Simulation summary

GGA-PBEsol run on Ga4W (Immm) finished: volume = 17.1 Å³/atom
r2SCAN meta-GGA run on Gd2O3 (P-4m2) finished: volume = 16.3 Å³/atom; vs experiment: Gd2O3 (Ia-3): volume = 15.70 Å³/atom (diffraction)
MACE-MPA-0 (machine-learned potential) run on Cd6Se5Te (Cm), +0.75% (010) biaxial strain finished: volume = 31.6 Å³/atom
MACE-MPA-0 (machine-learned potential) run on Ga3LuO6 (Cm) finished: volume = 12.0 Å³/atom
GGA-PBEsol run on ZrMoO4 (P21), +4.5% uniaxial strain along [001] finished: volume = 11.0 Å³/atom
EAM (force field) run on Al2Cu2Ni (R3m) (remark: doubtful: it relaxed to a cell whose proportions differ from the given one's by over 8%) finished: volume = 13.7 Å³/atom
r2SCAN meta-GGA run on Cd4Ag5Mg (P4/mmm), -3% (110) biaxial strain finished: volume = 17.9 Å³/atom
GGA-PBE run on HgInAsS3 (Cc), +0.75% (001) biaxial strain finished: volume = 26.7 Å³/atom
RPBE run on MgSnZn2O4 (Pm) finished: volume = 14.5 Å³/atom
PET-OMat-S (machine-learned potential) run on Al3La3N2O6 (Cm), ε_[001] = +2.4%, uniaxial finished: volume = 15.5 Å³/atom
GGA-PBEsol run on orthorhombic lead(II) fluoride finished: volume = 15.8 Å³/atom; vs experiment: volume = 15.91 Å³/atom (diffraction)
PET-OMAD-S (machine-learned potential) run on CuGaAl (Pmmm) finished: volume = 15.9 Å³/atom
rev-vdW-DF2 run on AlBAs2 (C2/m) finished: volume = 18.4 Å³/atom
PET-OMAD-S (machine-learned potential) run on dhcp Pd (P63/mmc), started as P63/mmc finished: volume = 14.6 Å³/atom; vs experiment: Pd (Fm-3m): volume = 14.71 Å³/atom (diffraction)
PET-OMat-S (machine-learned potential) run on In2Ni8Se (P4/mmm) finished: volume = 13.2 Å³/atom
DFT-LDA run on ZrSe2 (zirconium diselenide) (P21/c) finished: volume = 22.2 Å³/atom
GGA-PBEsol run on AlInCu2O4 (R-3m), ε_[0001] = +3%, uniaxial finished: volume = 11.8 Å³/atom
GGA-PBEsol run on Sn3Si7 (R3m), -1% (0001) biaxial strain finished: volume = 23.6 Å³/atom
r2SCAN+D3(BJ)-ATM run on IrTi3Si4 (Pm), ε_[100] = -0.75%, uniaxial finished: volume = 14.1 Å³/atom
PET-OMAD-S (machine-learned potential) run on Ti4InAlC2 (P-6m2) finished: volume = 14.1 Å³/atom
rVV10 run on CdSnSeTe (R3m) finished: volume = 28.8 Å³/atom
GGA-PBEsol run on zinc-blende silicon carbide, ε_[110] = +1.5%, uniaxial finished: volume = 10.4 Å³/atom; vs experiment: unstrained SiC (F-43m): volume = 10.35 Å³/atom (diffraction)
PET-OMat-S (machine-learned potential) run on Ga2PAs (Pmn21), +1% (001) biaxial strain finished: volume = 22.5 Å³/atom
GGA-PBE run on PtRb2Si2 (P-3m1) finished: volume = 41.7 Å³/atom